According to optB88-vdW, Al2TeSe2 (Cmc21, orthorhombic) has a calculated energy band gap of 1.1 eV.
At the r²SCAN+U level, MgVO3 (P-1, triclinic) (temperature: 600) (remark: without scattering by spins) shows a r2SCAN+U Boltzmann-transport lattice thermal conductivity κl along the highest-κ direction at 600 K of 6.23 W m⁻¹ K⁻¹, an orientation-averaged κph at 600 K with all elements monoisotopic (Boltzmann transport, r2SCAN with a Hubbard U correction) of 5.63 W m⁻¹ K⁻¹, an a-axis lattice thermal conductivity κ_lat at 600 K (r2SCAN+U, phonon BTE) of 5.48 W m⁻¹ K⁻¹, a b-axis lattice thermal conductivity κl at T = 600 K from Boltzmann transport theory at the r²SCAN+U level of 5.46 W m⁻¹ K⁻¹ and a c-axis lattice thermal conductivity at 600 K from the Boltzmann transport equation with r2SCAN+U of 5.45 W m⁻¹ K⁻¹.
At the r²SCAN level, Y5In2O2 (Imma, orthorhombic) shows a λep⟨(ħω)²⟩ in r²SCAN, including any correction for spin–orbit coupling of 131 meV² and an ω_log (r2SCAN, with any SOC correction) of 12.2 meV.
At the r²SCAN level, Al10Si2P7 (I-4m2) shows a width of the photon-energy range with indefinite permittivity of 0.39 eV, a CIELAB chroma C*ab of 9, a L* of 63, a color coordinate a* of 4, a CIELAB b* of -8 and a lowest plasma energy ħω_p over all polarisations of 0.13 eV.
According to r²SCAN, MnPtGe (Pnma, orthorhombic) has a V/N of 16 Å³/atom.
At the r²SCAN level, Ca4MgNi (F-43m, cubic) shows a V/N of 31 Å³/atom.
According to PBEsol, Ir2Be3 (I4/mmm) has a V/N of 10 Å³/atom.
At the Boltzmann equation in PET-MAD, on a structure that the potential relaxed and DFT didn't level, ZnBe2Se3 (I-4m2, tetragonal) (temperature: 300, grain: 20) shows an average lattice thermal conductivity at 300 K from the Boltzmann transport equation with a machine-learned potential of 26.60 W m⁻¹ K⁻¹, a κL along the highest-κL direction (BTE, MLIP, 300 K) of 31.11 W m⁻¹ K⁻¹, a lattice thermal conductivity along the least conductive direction at 300 K (BTE, machine-learned potential) of 17.57 W m⁻¹ K⁻¹, a highest-to-lowest directional ratio of lattice thermal conductivity κl at 300 K obtained by solving the BTE with a machine learning potential (MLP) of 1.77, an average lattice thermal conductivity without isotope scattering at 300 K from the Boltzmann transport equation with a machine-learned interatomic potential of 30.13 W m⁻¹ K⁻¹ and a mode-averaged relative phonon linewidth ⟨Γ/ω⟩ (MLFF + BTE, 300 K) of 0.52 %.
At the r²SCAN, from the Fermi surface level, ScH3 (Fm-3m) shows a ⟨ωp⟩ of 2.65 eV.
At the r²SCAN level, Ni3PtZn4 (I4/mmm) shows a magnetization M of 0.0 Bohr magnetons per atom.
At the HSE06 level, LiBe2GaSe4 (I-4, tetragonal) (temperature: 300) shows a κL,c (300 K, BTE, HSE06) of 18.05 W m⁻¹ K⁻¹.
At the r²SCAN level, Tl2GeS4 (P-1, triclinic) shows an ion-clamped dielectric constant (r²SCAN) of 6.36.
At the r²SCAN with spin-orbit coupling level, Ra3PbO (P63/mmc) (temperature: 300, doping: 18) shows an inertial effective mass at 300 K for electron doping of 10¹⁸ cm⁻³ of 0.41 m₀, an n-type PF_max (300 K, τ = 10 fs) of 8.2 μW/(cm K²), a peak thermoelectric power factor (PF) for electrons along the most favorable axis at 300 K with a constant relaxation time of 10 fs of 10.4 μW/(cm K²), a p-type conductivity effective mass (10¹⁸ cm⁻³, 300 K) of 0.2 m₀, a maximum p-type power factor at 300 K (τ = 10 fs) of 3.3 μW/(cm K²) and a peak thermoelectric power factor (PF) for holes along the most favourable axis at 300 K with a constant relaxation time of 10 fs of 4.3 μW/(cm K²).
At the r²SCAN level, Sr2Ru2O7 (Cmc21, orthorhombic) shows a lowest Γ-point optical vibrational wavenumber of 39 cm-1.
According to DD-r²SCANH with spin-orbit coupling, FrH (Pm-3m, cubic) has an excess of the smallest direct bandgap over the fundamental bandgap at the DD-r2SCANH level of 0.00 eV.
At the r²SCAN+U level, Ba7Ca2Mn5O20 (R-3m, rhombohedral) (remark: the magnetic order is undecided) shows a magnetization M of 0.0 Bohr magnetons per atom.
At the Boltzmann equation in r²SCAN level, Sn4WO11 (P-1) (temperature: 300) shows a κl,avg (300 K, phonon BTE, r2SCAN) of 13.91 W m⁻¹ K⁻¹, a lowest directional κL at 300 K (r2SCAN) of 9.20 W m⁻¹ K⁻¹, a r2SCAN Boltzmann-transport lattice thermal conductivity anisotropy (highest/lowest direction) at 300 K of 1.89, a mean phonon Γ/ω at 300 K (r2SCAN BTE) of 0.88 % and a coherence fraction κC/(κP + κC) at 300 K from r2SCAN BTE calculations of 3.18 %.
At the HSE06 level, Al2(CN2)3 (R-3c, rhombohedral) (temperature: 300) shows a lattice thermal conductivity along the most conductive direction at 300 K from the Boltzmann transport equation with HSE06 of 17.12 W m⁻¹ K⁻¹, a mean phonon thermal conductivity κph at 300 K for isotopically pure material (Boltzmann transport, HSE06) of 13.56 W m⁻¹ K⁻¹, a fractional four-phonon scattering rate Γ4/Γ_tot of heat-carrying phonons at 300 K from the HSE06 Boltzmann transport equation (BTE) of 13.9 %, a phonon MFP at 50% of cumulative κL at 300 K from the HSE06 Boltzmann transport equation of 28.3 nm, a BTE-calculated a-axis lattice thermal conductivity κL at T = 300 K at the HSE06 level of 11.76 W m⁻¹ K⁻¹ and a BTE-calculated LTC along the b axis at 300 K using HSE06 of 11.76 W m⁻¹ K⁻¹.
At the r²SCAN+U level, Cu3Co2RhO6 (C2/m, monoclinic) shows a calculated Eg (direct) of 1.51 eV.
At the r²SCAN level, KInSiTe4 (I222, orthorhombic) shows a magnetization M of 0.0 Bohr magnetons per atom.
At the r²SCAN level, Ba2MgNbO6 (Fm-3m) shows a signed spin polarisation of the current (majority +, minority −) of -100 %, a lowest plasma frequency ωp along any direction of 1.83 eV, a largest plasma energy ħω_p along any direction of 1.83 eV, a ρλ of 30.3 10⁻¹⁶ Ω m², a product of bulk resistivity and mean free path along the most favourable axis of 30.3 10⁻¹⁶ Ω m² and a worst-axis ρλ product of 30.3 10⁻¹⁶ Ω m².
According to PBEsol, the (100) surface of Ba2TiO4 (Fmm2) has a specific surface energy of 0.4 J/m².
At the r²SCAN+rVV10 level, Te7S (P3221, trigonal) shows a formation energy from the elements of 0.0 eV atom⁻¹.
At the Meep, on r²SCAN+rVV10 with the gap of HSE06 level, Sb8O8BrCl3F4 (P1, triclinic) shows a wire-grid polarisation extinction ratio for 193 nm light of 50.4 dB.
Experimentally, ZrN (Fm-3m) has a volume of 11.99 Å³/atom (diffraction). According to PBEsol, ZrN (P63/mmc, hexagonal) has a V/N of 12 Å³/atom.
According to r²SCAN, CoNi4Be8 (I-42m, tetragonal) has a magnetization M of 0.0 Bohr magnetons per atom.
At the r²SCAN level, ScAlTeO6 (P-31c, trigonal) shows a mass density of 5.04 g/cc, a signed distance to the hull of all other phases (positive above) of 24 meV per atom and a cohesive energy per atom of 5.51 eV atom⁻¹.
According to r²SCAN, NbW3 (Fm-3m, cubic) has a signed spin polarisation of the current (majority +, minority −) of 0.00 %, a lowest plasma frequency ωp along any direction of 7.03 eV, a largest plasma energy ħω_p along any direction of 7.03 eV, a ρλ of 9.3 10⁻¹⁶ Ω m², a product of bulk resistivity and mean free path along the most favourable axis of 9.3 10⁻¹⁶ Ω m² and a worst-axis ρλ product of 9.3 10⁻¹⁶ Ω m².
According to r²SCAN+rVV10, K2ThCl6 (P-62m, hexagonal) has a highest zone-centre vibrational wavenumber excluding the longitudinal-optical (LO) shift of 266 cm-1, an absolute Raman efficiency of the dominant line at wavenumbers greater than 50 cm⁻¹ of 74.2 10⁻⁹ per cm and steradian, a fraction of the total integrated Raman intensity in the strongest peak of 37 % and a combined scattering efficiency of all Raman peaks above 50 cm⁻¹ (longitudinal optical phonons omitted) of 201.1 10⁻⁹ per cm and steradian.
According to r²SCAN+U, LiNiSbO4 (Pmc21, orthorhombic) has a mass density of 5.61 g/cc.
According to PBEsol, Ru2Ir (P63/mmc, hexagonal) (wavelength: 633, thickness: 10) has a lowest plasma energy ħω_p over all polarisations of 7.08 eV, an intermediate principal plasma energy normalized to the largest of 1, a reflectance (633 nm) of 76 %, a Q_LSP (−ε′/ε″) at 633 nm of 0.61, a L* of 89 and a color coordinate a* of 0.00.
According to r²SCAN, Li2CdAl (F-43m, cubic) has a lowest plasma energy ħω_p over all polarisations of 6.89 eV, an intermediate principal plasma energy normalized to the largest of 1, an α_sol (flat surface) of 31 %, a visible light transmission (VLT) at 10 nm film thickness of 63 %, a Q_LSP (−ε′/ε″) at 250 nm of 2.01 and a reflectance (250 nm) of 74 %.